First-principles data

PET-OMat-S (machine-learned potential) run on tetragonal Al2Co3W [P4/mmm, #123] finished: formation enthalpy = -0.39 eV per atom
r2SCAN+D3(BJ) run on triclinic ReWS4 [P-1, #2], two-dimensional structure, 1L finished: formation enthalpy = -0.68 eV per atom
SevenNet-l3i5 (machine-learned potential) run on tetragonal Pd2Nb [I4/mmm, #139] finished: formation enthalpy = -0.41 eV per atom
r2SCAN run on bixbyite In2O3 [Ia-3] finished: formation enthalpy = -1.85 eV per atom; vs lab value: formation enthalpy = -925.79 kJ/mol (cubic, 298.15 K)
PBEsol run on tetragonal Cu4PdAg3Hf4 [I4mm, #107] finished: formation enthalpy = -0.19 eV per atom
optPBE-vdW run on monoclinic Au3Ni8 [C2/m, #12] (remark: doubtful: it includes the strain energy of another functional's geometry) finished: formation enthalpy = 0.11 eV per atom
rVV10 run on tetragonal Nb5Se2 [I4/mmm, #139], two-dimensional structure, 1L finished: formation enthalpy = -0.35 eV per atom
vdW-DF-cx run on monoclinic In6AuNi2Pd [Pm, #6] (remark: doubtful: it includes the strain energy of another functional's geometry) finished: formation enthalpy = -0.17 eV per atom
PBEsol run on AlIn3Ga2Te6 [Cm] finished: formation enthalpy = -0.26 eV per atom
N12 run on rhombohedral KIBr2 [R-3m, #166] (remark: doubtful: it includes the strain energy of another functional's geometry) finished: formation enthalpy = -0.93 eV per atom
PET-OMAD-S (machine-learned potential) run on monoclinic AuGa3Y4 [Cm, #8] finished: formation enthalpy = -0.72 eV per atom
MACE-MPA-0 (machine-learned potential) run on rhombohedral Zn7Ti3Sc3 [R3m, #160] finished: formation enthalpy = -0.18 eV per atom
PET-OMAD-S (machine-learned potential) run on monoclinic Mo2Ti3C5 [C2/m, #12] finished: formation enthalpy = -0.61 eV per atom
PET-OMat-S (machine-learned potential) run on tetragonal Ni2PdSi2 [P4/mbm, #127] finished: formation enthalpy = -0.52 eV per atom
r2SCAN run on tetragonal TiZrLaBaN5 [I4/mmm, #139] finished: formation enthalpy = -1.35 eV per atom
PET-OMAD-S (machine-learned potential) run on trigonal Ca2SrTe3 [P-3m1, #164] finished: formation enthalpy = -1.68 eV per atom
LAK run on Al6P2As3Sb [Pmm2] (remark: doubtful: it includes the strain energy of another functional's geometry) finished: formation enthalpy = -0.55 eV per atom
r2SCAN run on tetragonal TiMnLaGe2 [I-4m2, #119] (remark: doubtful: it includes the strain energy of another functional's geometry) finished: formation enthalpy = -0.68 eV per atom
HSE06+D3(BJ) run on Zr3TaTe8 [R-3m] (remark: doubtful: it includes the strain energy of another functional's geometry) finished: formation enthalpy = -0.82 eV per atom
MS-PBEl run on orthorhombic PdSc [Cmcm, #63] (remark: doubtful: it includes the strain energy of another functional's geometry) finished: formation enthalpy = -0.90 eV per atom; vs lab value: PdSc (Pm-3m): formation enthalpy = -178 kJ/mol (give or take 0.023, by direct synthesis calorimetry)
PBEsol run on monoclinic FeTiZr3Hf2Se2 [Cm, #8] finished: formation enthalpy = -0.68 eV per atom
PBEsol run on tetragonal MoZr4C4 [I4/m, #87] finished: formation enthalpy = -0.74 eV per atom
rev-vdW-DF2 run on monoclinic P2S3 [P21/c, #14] finished: formation enthalpy = -0.25 eV per atom; vs lab value: P2S3 (phase not stated): formation enthalpy = -19.2 kcal/mol (relative to white phosphorus)
PET-MAD-S 1.6+D3(BJ) (machine-learned potential) run on rhombohedral Mg2STe [R3m, #160] finished: formation enthalpy = -1.33 eV per atom
LDA run on triclinic Ni3Cu3Pt4Ir4 [P1, #1] (remark: doubtful: it includes the strain energy of another functional's geometry) finished: formation enthalpy = 0.07 eV per atom
MS1 run on trigonal AlYSi2 [P-3m1, #164] (remark: doubtful: it includes the strain energy of another functional's geometry) finished: formation enthalpy = -0.39 eV per atom
vdW-DF3-opt1 run on rhombohedral NbTi3C2N2 [R3m, #160] (remark: doubtful: it includes the strain energy of another functional's geometry) finished: formation enthalpy = -1.38 eV per atom
SG4 run on monoclinic Bi5Sn2Ba4 [P2/m, #10] (remark: doubtful: it includes the strain energy of another functional's geometry) finished: formation enthalpy = -0.71 eV per atom
r2SCAN+SOC run on tetragonal Al2GaCu5 [I4/mmm, #139] (remark: doubtful: it includes the strain energy of another functional's geometry) finished: formation enthalpy = -0.17 eV per atom
MACE-MPA-0 (machine-learned potential) run on monoclinic Al2In4B2SbAs7 [Cm, #8] finished: formation enthalpy = -0.02 eV per atom
MACE-MPA-0+D3(BJ) (machine-learned potential) run on SrHOBr [C2/m] finished: formation enthalpy = -2.28 eV per atom
BEEF-vdW run on SrScAs [I4/mmm] (remark: doubtful: it includes the strain energy of another functional's geometry) finished: formation enthalpy = -0.90 eV per atom